Calculated properties

Within GGA-PBE, ordered ZnSe₀.₅S₀.₅ [No. 156] is found to have a formation energy of -0.74 eV atom⁻¹.
Within r2SCAN meta-GGA, AlYO₃ [No. 155] (uniaxially strained by -1.2% along [1-100]) is found to have an average volume per atom of 11.3 Å3/atom. Measurements on unstrained AlYO3 (P63/mmc) find a volume of 12.34 Å³/atom (diffraction).
PbLaPI₂ [No. 187] was studied in r2SCAN+rVV10, where its average volume per atom equals 45.9 Å3/atom.
Ta₂La₃N₃O₄ [No. 119] was studied in HSE03, where its calculated band gap equals 0.00 eV.
Within PBE+D3(BJ), 1T'-TaTe₂ (uniaxially strained by +1% along [100]) is found to have a calculated band gap of 0.00 eV. When unstrained TaTe2 (C2/m) is measured, the band gap is 0 eV (metallic, no gap).
Pb₄GeSeTe₄ [No. 160] was studied in GGA-PBEsol, where its unit cell dimension a equals 4.419 angstrom, its c equals 54.69 angstrom, its calculated density equals 8.030 g/cm^3, its nearest-neighbor distance averaged over all atoms equals 3.076 angstrom, its distance from selenium to the closest atom in its first coordination shell equals 2.950 angstrom and its largest Se–ligand distance in the first coordination shell equals 3.008 angstrom.
Within r2SCAN meta-GGA, TiWNb₂O₈ [No. 47] is found to have an average DOS within approximately ±0.4 eV of the Fermi level of 0.500 states/eV per atom.
Within r2SCAN+SOC, InTh₂H₄ [No. 140] is found to have a formation energy of -0.56 eV atom⁻¹.